Computed values

MEAM (force field) gives TiN [P63/mmc] (started as NiAs type) a volume of 10 A^3/atom. Experimentally, TiN (Fm-3m) has a volume of 9.51 Å³/atom (diffraction).

SevenNet-0 (machine-learned potential) predicts that LaAu2ZnGa2 [P-3m1] has a volume of 20 A^3/atom.

DFT-PBEsol gives tetragonal Ti3TaIn2 [P4/mmm] (at 10 GPa) a volume of 17 A^3/atom.

DFT (r2SCAN) predicts that tetragonal Ba2HfZrN4 [I-4] has a volume of 19 A^3/atom.

r2SCAN+SOC predicts that orthorhombic Hf2W2CN2 [Imm2] has a volume of 12 A^3/atom.

DFT-PBEsol predicts that tetragonal AgYSn2 [P4/mmm] has a volume of 23 A^3/atom.

r2SCAN+rVV10 predicts that trigonal Hf2PtS2Se4 [P3m1] has a volume of 23 A^3/atom.

rev-vdW-DF2 predicts that rhombohedral graphite (carbon) [R-3m] (at 2 GPa) has a volume of 8 A^3/atom. Experiment gives C (R-3m) at ambient pressure a volume of 8.74 Å³/atom (diffraction).